Calculated properties

DFT (r2SCAN) predicts that Si₂TaTi in R3̄m, #166 has a N(E) within ~0.4 eV of E_F of 0.518 states/eV per atom. DFT-PBEsol gives the (101̄0) facet of 2H-indium arsenide (7.4 Å thick film) a mean nearest-neighbour distance of 2.593 Å, a height difference between the highest and lowest nuclei in the film of 5.593 Å and a shortest interatomic contact of 2.557 Å. PET-OMat-S (machine-learned potential) gives a neutral vacant tellurium site (Va_Te) in As₂Cu₂Mg₃Te in P4/mmm, #123 (32-atom cell, chemical potentials of the pure elements) an energy of formation of 2.04 eV. DFT-PBEsol gives Ag₆BiIn₈Sb in Cm, #8 an E_form of 0.02 eV/atom. DFT (r2SCAN) gives a sheet of TaWS4 a N(E) within ~0.4 eV of E_F of 0.392 states/eV per atom. PET-MAD-S 1.6 (machine-learned potential) predicts that AgAl in P6̄m2, #187 has an E_form of -0.02 eV/atom. revPBE gives B1 sodium fluoride an incompressibility of 38 GPa. As measured, NaF (Fm-3m) has a bulk modulus of 51.4 GPa (4.2 K). DFT (r2SCAN) predicts that the (112̄0) facet of GaInP₂ in P3m1, #156 (8.0 Å thick film) (remark: doubtful: it includes the strain energy of another functional's geometry) has a surface energy γ of 0.64 J/m^2. SCAN gives In substituting for Mg (next to 3 Ge and 9 Mg) in Mg5Ge in R32 (1 in 20) (remark: doubtful) a N(E) within ~0.4 eV of E_F of 0.431 states/eV per atom. PW91 predicts that the (112̄0) facet of GaInSb₂ in P3m1, #156 (8.9 Å thick film) has an electron affinity of 3.85 eV. DFT-PBE gives the (001) facet of HfO₂ (hafnia) in Pbca, #61 (15.3 Å thick film) a calculated band gap E_g of 3.71 eV. In the lab, bulk HfO2 (phase not stated) shows a band gap of 5.5 eV (approximate). HSE06@PBE predicts that neutral niobium on the tantalum site (Nb_Ta) in NbO₅Ta in Pmc2₁, #26 (28 atoms/cell) has a calculated largest spacing between adjacent energy levels near the Fermi level of 4.498 eV and a calculated HOMO-LUMO energy gap ΔE_HL of 4.498 eV.